* La2PbHfO6 (lanthanum lead hafnium oxide) (R-3, #148): r2SCAN0 calculated direct gap Eg,dir 4.607 eV
* Si2CO6 (C222): r²SCAN average electron effective mass 0.54 m₀
* NiZnSn8 intermetallic (C222, #21), +1.5% biaxial strain in the (100) plane: GGA-PBE maximum first-shell bond length around zinc 2.932 Å, out-of-plane strain normal to (100) -1.078 %
* S (P3121, #152): PBE+D3(BJ) frequency of the lowest Γ-point optical mode (negative values denote imaginary frequencies) 126.6 cm-1, ε∞ (isotropic average) 5.974, n_avg (long-wavelength limit, mean over directions) 2.444, optical birefringence (extraordinary minus ordinary) 0.839 [experimental value: S (Fddd): refractive index 2.038 (native sulphur); S (α, orthorhombic, Fddd): size of the birefringence 0.288 (at 589 nm)]
* MnO7Sb2Zn (C2, #5), -0.8% uniaxial strain along [010]: r²SCAN net magnetization 0.45 μB/atom
* NiFe intermetallic (R-3m, #166): GGA-PBE electronic density of states near the Fermi level (within about 0.2 eV) 0.911 states/eV per atom, mean magnitude of the group velocity on the Fermi surface 3.442 10⁵ m/s, spin polarisation of the electronic states near the Fermi level -61.92 %, maximum site-projected spin moment 2.554 μ_B [experimental value: NiFe (alloy, Fm-3m): ordered moment 2.6 μB (for Fe, neutron diffuse scattering)]
* TaC (tantalum carbide) (P-6m2, #187), on the lattice of TaN: WC calculated band gap 0.00 eV
* Pb2ZrSnO6 (lead zirconium tin oxide) (Cm, #8), -1.2% biaxial strain in the (001) plane: HSE06@PBE calculated band gap 3.71 eV
* CaAl2Si2 (calcium aluminum silicide) (P-3m1, #164): PET-OMat-S (machine-learned potential) V/N 21.2 Å³ per atom [experimental value: volume 21.11 Å³/atom (diffraction)]
* MgZrO3 (P4mm): r²SCAN V/N 14.2 Å³ per atom
* InN (P63/mmc): PET-MAD-S 1.6 (machine-learned potential) enthalpy of formation 0.23 eV per atom [experimental value: InN (P63mc): formation enthalpy -4.8 kcal/mol (298 K)]
* NbTiV2Si4 (niobium titanium vanadium silicide) (Pmmm, #47): PET-OMat-S (machine-learned potential) V/N 14.2 Å³ per atom
* layered LiO2Ti: DFT-LDA electronic density of states near the Fermi level (within about 0.2 eV) 0.397 states/eV per atom, mean magnitude of the group velocity on the Fermi surface 3.858 10⁵ m/s
* Y2ScNb intermetallic (Pmm2, #25): PET-OMat-S (machine-learned potential) frequency of the lowest Γ-point optical mode (negative values denote imaginary frequencies) 70.58 cm-1
* BaCaTi2O6 (barium calcium titanium oxide) (Fm-3m, #225), +3% biaxial strain in the (110) plane: PET-OMAD-S (machine-learned potential) E_strained − E_unstrained 22.67 meV per atom, average of the two in-plane principal stresses (tension taken as positive) 9.659 GPa
* BiSbSe3, sheet: PBE+D3 directional harmonic mean hole mass ⟨1/mh*⟩⁻¹ 0.582 m₀
* Al4N3Sb (Cm, #8), on the lattice of Al4AsN3: GGA-PBEsol electronic density of states near the Fermi level (within about 0.2 eV) 0.171 states/eV per atom
* TaVNb2S8 (tantalum vanadium niobium sulfide), 2D sheet, -1.2% biaxial strain in its plane: GGA-PBE electronic density of states near the Fermi level (within about 0.2 eV) 0.570 states/eV per atom, maximum site-projected spin moment 1.009 μ_B, E_strained − E_unstrained 2.962 meV per atom, average in-plane stress σ2D (+ tensile, − compressive) -1.177 N/m
* Cd2GeO6Si (R3, #146), +2.4% uniaxial strain along [0001], other dimensions held: r²SCAN mean nearest-neighbour distance 1.899 Å, minimum distance from Cd to its nearest neighbors 2.197 Å, maximum first-shell bond length around cadmium 2.203 Å
* BaSrMn2O6 (P-6m2), spins alternating (0001) planes: r²SCAN V/N 13.1 Å³ per atom
* B4CoIr10Mg4Ni (P4/m, #83): GGA-PBEsol V/N 12.5 Å³ per atom
* Y2MnNiO6 (yttrium manganese nickel oxide) (P-6m2, #187): MACE-MPA-0 (machine-learned potential) (remark: without LO-TO splitting) highest Γ-point phonon frequency 670 cm-1
* TaWC2 (tantalum tungsten carbide) (P4/mmm, #123), on the lattice of TaNbC2: GGA-PBE incompressibility 296 GPa
* HfZrO2 (hafnium zirconium oxide) (P321, #150): GGA-PBE electronic density of states near the Fermi level (within about 0.4 eV) 0.065 states/eV per atom